compound, symmetry, system, method, remark, net moment [μB/atom], experiment
Mn4FePtPd4 intermetallic, P4mm, with the lattice vectors of Mn4FePtNi4, AM05, -, 1.95, -
iron palladium sulfide FePdS2, P-6m2, with the lattice vectors of VPdS2, PBEsol, -, 0.43, -
copper iron antimonide CuFeSb, P4/nmm, -, r2SCAN, -, 0.86, "saturation moment per atom 0.5667 μB (polycrystal, 2 K, SQUID magnetometry)"
TaMn2AlB4, Pmmm, -, OFR2, -, 0.44, -
CoCu7 intermetallic, Fm-3m, -, rVV10, not the ground state, 0.14, -
C6H6Cl6FeO9Ru2, P-1, -, HSE06, -, 0.13, -
scandium manganese silver carbide Sc2MnAgC, P4/mmm, -, HSE06, not the ground state, 0.61, -
CsGdTe2, P63/mmc, -, DSH, -, 1.75, -